PBEsol run on Li2SbNbO6 [R-3], +1% [11-20] uniaxial strain finished: elastic strain energy = 0.701 meV/atom, uniaxial stress (tension positive) = 2.174 GPa
PBE run on TaIrAl2 [I-4m2] (remark: doubtful: it includes the strain energy of another functional's geometry) finished: formation energy from the elements = -0.4 eV/atom
r2SCAN run on IrPt [Cmmm] finished: cell volume per atom = 15 Å3/atom
r2SCAN run on HfGe2TiO8 [C2/m] finished: minimum first-shell coordination distance d_min of Ti = 1.931 Å, distance from Ti to its farthest first-shell neighbor = 2.021 Å
PBEsol run on Lu4CoSn8 [Pmm2], -0.5% biaxial strain in the (001) plane finished: cell volume per atom = 23 Å3/atom
r2SCAN run on Ag2CoSn [Fm-3m] finished: magnetization M = 0.4 Bohr magnetons per atom
MACE-MPA-0 (machine-learned potential) run on NiAs-type nickel antimonide, (0001)-plane biaxial strain: +1% finished: elastic strain energy = 2.524 meV/atom, avg. in-plane stress (+ = tension) = 2.247 GPa
LDA run on ZrTiN2 [Cm] finished: formation energy from the elements = -2.2 eV/atom
r2SCAN+D3(BJ) run on Lu2Zr2O7 pyrochlore finished: cell volume per atom = 13 Å3/atom
PET-OMat-S (machine-learned potential) run on Sb2FeGaO6 [R3], (0001)-plane biaxial strain: -3% finished: elastic strain energy = 18.86 meV/atom, avg. in-plane stress (+ = tension) = -8.041 GPa
PET-OMAD-S (machine-learned potential) run on γ-titanium monohydride [P42/mmc], (001)-plane biaxial strain: -1.5% (remark: without LO-TO splitting) finished: top zone-centre optical mode = 1438 cm^-1
PBE run on ScAlN2 [R-3m], +2% biaxial strain in the (0001) plane, other dimensions held finished: theoretical bandgap = 0.5 eV
SevenNet-l3i5 (machine-learned potential) run on CsCl-type IrAl finished: bulk modulus B_0 = 237 GPa
r2SCAN run on PdNi3Si4 [Pm], +1.2% [001] uniaxial strain finished: cell volume per atom = 13 Å3/atom
PBEsol run on Ba4HfSnNb2O12 [P4/mmm] finished: theoretical bandgap = 0.0 eV
PBE+D3 run on MgCdZnTe3 [P3m1] finished: near-Fermi-level density of states (DOS, window half-width ≈ 0.2 eV) = 0.340 states/eV per atom
RPBE run on CoPt [Pm-3m] (remark: doubtful: it includes the strain energy of another functional's geometry) finished: formation energy from the elements = 0.1 eV/atom [measured: CoPt (P4/mmm): formation enthalpy -25 kJ/mol (thermochemical compilation)]
r2SCAN run on Y6ScInN8 [C2/m] finished: cell volume per atom = 14 Å3/atom
PBE run on ZrSi2N4 [Cc] finished: cell volume per atom = 11 Å3/atom
SCAN run on ZrOSe [F-43m], at the lattice parameters of ZrOS finished: theoretical bandgap = 1.3 eV
PBE0 run on ScInGa2O6 [R3] finished: theoretical smallest direct gap = 5.386 eV
PBEsol run on tetragonal cesium superoxide, at p = 4 GPa finished: near-Fermi-level density of states (DOS, window half-width ≈ 0.2 eV) = 2.005 states/eV per atom, average v_F = 1.180 10⁵ m/s
r2SCAN run on Si9C [Cm] finished: near-Fermi-level density of states (DOS, window half-width ≈ 0.2 eV) = 0.030 states/eV per atom
PET-MAD-S 1.6 (machine-learned potential) run on PNbSe4 [Cmmm] (remark: without LO-TO splitting) finished: top zone-centre optical mode = 280 cm^-1
PBE+D3(BJ) run on TiSn2Se6 [R-3], -1.5% (0001) biaxial strain, out-of-plane dimension fixed finished: mean nearest-neighbour distance = 2.603 Å, minimum first-shell coordination distance d_min of Sn = 2.710 Å, distance from Sn to its farthest first-shell neighbor = 2.710 Å
PBEsol run on Co3PdB2 [Fmm2], uniaxial ε_[001] = +3%, ε_⊥ = 0 finished: near-Fermi-level density of states (DOS, window half-width ≈ 0.2 eV) = 1.225 states/eV per atom, spin polarization P close to the Fermi level = -56.98 %, max. atomic spin moment m_s = 1.030 μB, uniaxial stress (tension positive) = 10.54 GPa
CHGNet 0.3.0 (machine-learned potential) run on InSb (indium antimonide), -0.5% [001] uniaxial strain finished: cell volume per atom = 37 Å3/atom [measured: unstrained InSb (F-43m): volume 33.98 Å³/atom (diffraction)]
PBEsol run on AgGeAs [P42/mmc] (remark: doubtful) finished: near-Fermi-level density of states (DOS, window half-width ≈ 0.2 eV) = 0.251 states/eV per atom
PBEsol run on Li2PdI6 [I4/mmm] finished: near-Fermi-level density of states (DOS, window half-width ≈ 0.2 eV) = 0.152 states/eV per atom
PET-OMat-S (machine-learned potential) run on Mg2Hg6SeSTe6 [R3m] (remark: without LO-TO splitting) finished: top zone-centre optical mode = 304 cm^-1
PET-MAD-S 1.6 (machine-learned potential) run on In4GaN3As2 [R3m] finished: lowest Γ-point phonon frequency excluding acoustic modes (imaginary reported as negative) = 26.71 cm^-1
PBE run on CaYAlO4 (CALYO) [I4mm] finished: lattice parameter a = 3.676 Å, lattice parameter c = 11.87 Å, crystal density = 4.554 g/cm^3, mean nearest-neighbour distance = 2.001 Å